1. Ta2LiRbO6 (Fm-3m), under 2.5 GPa pressure: PET-OMat-S (machine-learned potential) bulk modulus 200 GPa
2. Fe2BiLaO6 (R3), spin-restricted: LDA density of states within about 0.2 eV of the Fermi level 1.294 states/eV per atom
3. GaInP2 (P3m1): r2SCAN+rVV10 computed band gap 1.04 eV [lab value: GaInP2 (alloy, F-43m): band gap = 1.9 eV (295 K)]
4. Ga2InBiO6 (R-3), R-3 chemical order, 100% hetero-pairs: r²SCAN (remark: doubtful: it includes the strain energy of another functional's geometry) formation energy -1.75 eV/atom
5. anatase-type tin dioxide: vdW-DF2 electron effective mass 0.14 m_e [lab value: SnO2 (P42/mnm): electron mass = 0.3 m_e (density-of-states)]
6. TaMo3S6Se2 (Imm2), +2% uniaxial strain along [100]: AM05 (remark: doubtful) density of states within about 0.4 eV of the Fermi level 0.232 states/eV per atom
7. Ti2CaBaO6 (P4mm): PBE (remark: doubtful) lattice constant c 8.552 Å
8. As2SeTe2 (R3m): PBE+D3(BJ) volume 25.2 Å³/atom
9. Hg2SeTe (R-3m): PBEsol formation energy -0.10 eV/atom
10. cubic Laves phase Al2Ca: PBE density of states within about 0.2 eV of the Fermi level 0.452 states/eV per atom
11. SnSi3O8 (Cmmm): revTPSS electron effective mass 0.32 m_e
12. ZnMnO2 (Pmc2_1), under biaxial strain of -2% in the (001) plane: PBE longest distance from O to its first shell of neighbours 2.056 Å, strain normal to the (001) plane 2.192 %
13. hexagonal-diamond germanium, starting from the lonsdaleite prototype: PET-MAD-S 1.6 (machine-learned potential) elastic Debye temperature 312.5 K [lab value: Ge (cubic, Fd-3m): Debye temperature = 366 K (300 K)]
14. gallium bismuthide (GaBi) (P6_3/mmc): PBE volume 27.8 Å³/atom
15. Mn5Sr2Ba3O15 (P-3m1): PBE+U lattice constant a 5.610 Å, lattice constant c 11.60 Å
16. MoWSe2Te2 (P3m1), +1.5% uniaxial strain parallel to [11-20]: LDA hole mass (harmonic mean over directions) 1.068 m_e